DFT results

[optB88-vdW] CsBa₂SnS₄Cl (P2₁/c): formation energy per atom = -1.75 eV atom⁻¹
[BEEF-vdW] Zn2In2S5 (R3m): formation energy per atom = -0.62 eV atom⁻¹
[r2SCAN+rVV10] holmium cobaltite (Pnma): a = 5.399 Å, b-axis length = 7.300 Å, length of lattice vector c = 5.071 Å; vs experiment: a = 5.416, b = 7.375, c = 5.144 Å (diffraction, on the paper's own axes)
[HSE06+D3] sodium bromate (P2₁3): average volume per atom = 14.5 Å^3/atom; vs experiment: volume 15.09 Å³/atom (diffraction)
[vdW-DF2] stibnite (antimony trisulfide): a = 12.108 Å, b-axis length = 4.009 Å, length of lattice vector c = 11.822 Å; vs experiment: a = 11.299, b = 3.828, c = 11.214 Å (173 K, diffraction, on the paper's own axes)
[vdW-DF-cx] fangite (Tl₃AsS₄): average volume per atom = 26.7 Å^3/atom; vs experiment: volume 27.39 Å³/atom (diffraction)
[hybrid DFT (HSE06)] Ag2GeS3 (Cmc21), on the r2SCAN structure: computed min. direct gap = 1.80 eV; vs experiment: smallest direct gap 2.13 eV (powder, UV-vis diffuse reflectance)
[r2SCAN0] manganese metasilicate clinopyroxene: a = 9.551 Å, b-axis length = 9.185 Å, length of lattice vector c = 5.299 Å, unit cell parameter beta = 102.82 °
[r2SCAN+D4] WAl₄ (Cm): average volume per atom = 15.7 Å^3/atom
[r2SCAN+U with independent particles and HSE06's gap, where absorption reaches 1 per μm] orthorhombic LaFeO3 (Pnma), on the r2SCAN+U structure: computed optical gap E_opt = 3.75 eV
[G0W0 from r2SCAN, plus r2SCAN's shift by spin-orbit coupling] thallium bismuth sulfide (R3̄m), r2SCAN+rVV10 optimized structure: computed E_g = 0.40 eV; vs experiment: band gap 0.4 eV
[rVV10] rock-salt AgCl (Fm-3m): average volume per atom = 21.9 Å^3/atom; vs experiment: volume 21.33 Å³/atom (diffraction)
[r2SCANh] rock-salt lanthanum monoselenide (Fm3̄m): a = 6.097 Å; vs experiment: a = 6.06 Å (rock-salt)
[DFT (LDA)] K₄Ge(P₂S₆)₂ (C2/c): average volume per atom = 23.3 Å^3/atom; vs experiment: volume 25.91 Å³/atom (293 K, diffraction)
[vdW-DF3-opt2] Au₂HfAl (Fm3̄m): average volume per atom = 17.7 Å^3/atom
[r2SCAN0] monazite-type strontium chromate: a = 6.705 Å, b-axis length = 7.352 Å, length of lattice vector c = 8.553 Å, unit cell parameter beta = 126.55 °; vs experiment: a = 7.065, b = 7.376, c = 6.741 Å (monazite-type, P21/n setting, powder XRD, on the paper's own axes)
[hybrid DFT (HSE06)] calciotantite (CaTa₄O₁₁): computed E_g = 5.14 eV; vs experiment: band gap 4.5 eV (optical transmission)
[DFT (r2SCAN)] Ni₂Mo₃O₈ (P6₃mc): average volume per atom = 10.8 Å^3/atom
[hybrid DFT (HSE06)] thortveitite-type manganese pyrophosphate: a = 6.644 Å, b-axis length = 8.598 Å, length of lattice vector c = 4.566 Å, unit cell parameter beta = 102.87 °; vs experiment: a = 6.62, b = 8.578, c = 4.538 Å (powder, 296 K, X-ray diffraction, on the paper's own axes)
[MS2] α-zirconium: isotropic modulus of rigidity = 43.1 GPa, orientation-averaged Young's modulus = 113 GPa, Poisson's ratio (polycrystalline average) = 0.306, elastic stiffness c11 = 158 GPa, elastic stiffness c12 = 60.8 GPa, elastic stiffness c13 = 64.9 GPa; vs experiment: shear modulus 36.4 GPa (single crystal, Hill average of measured single-crystal constants), Young's modulus 94 GPa (commercially pure), Poisson's ratio 0.33 (α, hcp, polycrystal), C11 143.4 GPa (hcp, single crystal, 298 K), C12 72.8 GPa (single crystal, ultrasonic), C13 65.3 GPa (single crystal, ultrasonic)
[rev-vdW-DF2] crocoite (lead chromate): formation energy per atom = -1.80 eV atom⁻¹; vs experiment: formation enthalpy -217.7 kcal/mol, or -1.573 eV/atom (298 K)
[rev-vdW-DF2] tetradymite-type Sb₂Te₂Se (R3̄m): v_L = 3.18 km/s, shear-wave speed = 1.87 km/s, T_Debye = 190 K
[optB86b-vdW] alpha-cadmium sulfate: computed E_g = 3.21 eV
[HSE06+D3] brannerite-type magnesium metavanadate: computed min. direct gap = 4.32 eV
[r2SCANh] cesium iodate (R3m): a = 6.628 Å, length of lattice vector c = 8.086 Å; vs experiment: a = 6.605 Å
[HSEsol] carlinite (thallium(I) sulfide): computed min. direct gap = 1.41 eV; vs experiment: band gap 1.12 eV (anti-CdI2-type superstructure, optical absorption)
[DFT-PBEsol] chalcostibite copper antimony disulfide (remark: the highest polar mode's): long-wavelength transverse optical (TO) phonon frequency = 343 cm^-1
[DFT (LDA)] strontium lithium nitridoaluminate (P1̄): a = 5.773 Å, b-axis length = 7.386 Å, length of lattice vector c = 9.812 Å, unit cell angle ∠(b, c) = 83.56 °, unit cell parameter beta = 76.82 °, interaxial angle gamma = 79.57 °
[hybrid DFT (HSE06)] tetragonal potassium borohydride: computed E_g = 7.42 eV
[B3LYP] beta-sodium borohydride (P4₂/nmc): formation energy per atom = -0.41 eV atom⁻¹; vs experiment: NaBH4 (Fm-3m): formation enthalpy -183 kJ/mol (298 K)
[r2SCAN+U] barium manganese fluoride (Cmc2₁): a = 4.251 Å, b-axis length = 15.102 Å, length of lattice vector c = 5.956 Å; vs experiment: a = 4.237, b = 15.17, c = 6.021 Å (296 K, diffraction, on the paper's own axes)
[rVV10] lutetium oxide (Ia3̄): formation energy per atom = -3.73 eV atom⁻¹; vs experiment: formation enthalpy -1880 kJ/mol (C-type cubic (bixbyite), 298 K)